DFT results

Si4CGe3 (space group Amm2) (+3% uniaxial strain along [100]) was studied in PET-OMAD-S (machine-learned potential), where its average volume per atom equals 18.3 Å³/atom.
Within DFT-PBEsol, Zr2Ta5C7 (space group C2/m) (+1.6% uniaxial strain along [001]) is found to have an average volume per atom of 11.5 Å³/atom.
ZrW2 (space group Fd-3m) was studied in DFT (LDA), where its average volume per atom equals 17.8 Å³/atom. Measurements on ZrW2 (Fd-3m) find a volume of 18.36 Å³/atom (diffraction).
Within DFT-PBE, TiNbMoAl (space group F-43m) is found to have an average volume per atom of 16.5 Å³/atom.
SnGeSi2O8 (space group Cmm2) was studied in SevenNet-0+D3(BJ) (machine-learned potential), where its average volume per atom equals 9.4 Å³/atom.
Ti2TaNbN4 (space group R3m) (-1.6% biaxial strain in the (0001) plane) was studied in DFT (r2SCAN), where its average volume per atom equals 10.0 Å³/atom.
Within PET-OMat-S+D3(BJ) (machine-learned potential), HfMoO5 (space group Pm) (+0.75% biaxial strain in the (001) plane) is found to have an average volume per atom of 13.8 Å³/atom.
Cd2SSe (space group R3m) (+1.5% biaxial strain in the (0001) plane) was studied in DFT (r2SCAN), where its average volume per atom equals 27.4 Å³/atom.
In2GaSb3 (space group Imm2) (+3.6% uniaxial strain along [100]) was studied in DFT-PBEsol, where its average volume per atom equals 33.0 Å³/atom.
B2 CoAl (space group Pm-3m) (at 5 GPa) was studied in DFT (r2SCAN), where its average volume per atom equals 11.0 Å³/atom.
alumina (space group R-3) was studied in CHGNet 0.3.0 (machine-learned potential), where its average volume per atom equals 9.2 Å³/atom. As measured, Al2O3 (R-3c) has a volume of 8.49 Å³/atom (298 K, diffraction).
Within DFT (r2SCAN), Na4LiBr5 (space group I4/mmm) (-1% uniaxial strain along [001]) is found to have an average volume per atom of 25.1 Å³/atom.